Calculated properties

## ordered Hf0.5Zr0.5Se1.75Te0.25 (Pm, #6)
r2SCAN+rVV10 results
remark: doubtful: it includes the strain energy of another functional's geometry
heat of formation: -1.49 eV per atom

## titanium tin platinum selenide (TiSnPtSe6) (P312, #149)
vdW-DF2 results
heat of formation: -0.52 eV per atom

## ordered GaAlTe0.5S1.5Se (P1, #1)
PBEsol results
heat of formation: -0.69 eV per atom

## BaGa2O4 (C2)
HSE06 results
heat of formation: -2.31 eV per atom

## BaScAgTe2Se (Cmcm, #63)
vdW-DF-cx results
remark: doubtful: it includes the strain energy of another functional's geometry
heat of formation: -1.27 eV per atom

## KSnP (P3m1)
PBEsol results
heat of formation: -0.36 eV per atom

## yttrium nickel silicide (YNiSi2) (R-3m, #166)
r2SCAN+rVV10 results
remark: doubtful: it includes the strain energy of another functional's geometry
heat of formation: -0.83 eV per atom

## LiSr2NS (P4/mmm, #123)
RPA@r2SCAN results
heat of formation: -1.31 eV per atom

## LaYCo intermetallic (Immm, #71)
LDA results
heat of formation: -0.09 eV per atom

## magnesium copper tin selenide (MgCu2SnSe4) (P-42m, #111)
PBEsol results
heat of formation: -0.48 eV per atom

## WRh intermetallic (Pmma, #51)
r2SCAN+SOC results
heat of formation: -0.13 eV per atom

## Ca2MgIn3Zn4 intermetallic (C222, #21)
r2SCAN results
heat of formation: -0.32 eV per atom

## Cu2CdGeSeSTe2 (Cm, #8)
MS2 results
remark: doubtful: it includes the strain energy of another functional's geometry
heat of formation: -0.21 eV per atom

## β-Ta2H
SCAN results
heat of formation: -0.16 eV per atom
observed: Ta2H (phase not stated): formation enthalpy -32.6 kJ/mol (single crystal, 298 K)

## KCd2InSe2S2 (Fmm2, #42)
LDA results
heat of formation: -0.71 eV per atom

## TiPtSi (F-43m)
PET-OMAD-S (machine-learned potential) results
heat of formation: -0.98 eV per atom

## LaLiOSe (P4/nmm, #129)
r2SCAN+D3(BJ) results
heat of formation: -2.73 eV per atom

## SrCaAuP (F-43m)
PBEsol results
heat of formation: -0.89 eV per atom

## SnPbSi2Te6 (P312)
LDA results
heat of formation: -0.13 eV per atom

## zirconium molybdenum nitride (ZrMoN2) (Amm2, #38)
r2SCAN+D3(BJ)+SOC results
heat of formation: -1.16 eV per atom

## Ti4Al3 (P6/mmm)
SCAN results
heat of formation: -0.39 eV per atom

## Y2AgP2O (C2/m, #12)
HSE06 results
remark: doubtful: it includes the strain energy of another functional's geometry
heat of formation: -1.79 eV per atom

## Ga5N2P3 (R3m, #160)
HSE06 results
heat of formation: -0.27 eV per atom

## In2B4P3Sb3 (P3m1, #156)
TPSS results
remark: doubtful: it includes the strain energy of another functional's geometry
heat of formation: 0.23 eV per atom

## TlSiP (R3m, #160)
MACE-MPA-0 (machine-learned potential) results
heat of formation: 0.18 eV per atom

## Al5P2Sb3 (I-4m2)
PBEsol results
heat of formation: -0.24 eV per atom

## ScNb4Cu intermetallic (P4/mmm, #123)
r2SCAN results
heat of formation: 0.12 eV per atom

## Hf2ZnN (P63/mmc)
HSE06 results
remark: doubtful: it includes the strain energy of another functional's geometry
heat of formation: -0.99 eV per atom

## Ti3Co2Cu (P-3m1)
HSE06 results
remark: doubtful: it includes the strain energy of another functional's geometry
heat of formation: -0.37 eV per atom

## HfSiO4 (P4/nbm)
PBEsol results
heat of formation: -3.13 eV per atom
observed: HfSiO4 (I41/amd): formation enthalpy -2050 kJ/mol (powder, 298 K, drop solution calorimetry)

## Al3As2Sb (I-4m2, #119)
SCAN results
remark: doubtful: it includes the strain energy of another functional's geometry
heat of formation: -0.45 eV per atom

## In2BSb3 (P3m1)
PET-MAD-S 1.6+D3(BJ) (machine-learned potential) results
heat of formation: 0.22 eV per atom